Computed values

Crystal & Space group & System & experiment & Theory & Theoretical min. direct gap [eV] \\
\hline
Cd3ZnTe4 & Cm & (010) surface, 6.8 Å film & - & r²SCAN & 2.393 \\
monoclinic HfO2 (010) & P21/c & 7.8 Å film & bulk HfO2 (monoclinic, P21/c): smallest direct gap 5.61 eV (powder, 300 K, diffuse reflectance) & PBE & 1.875 \\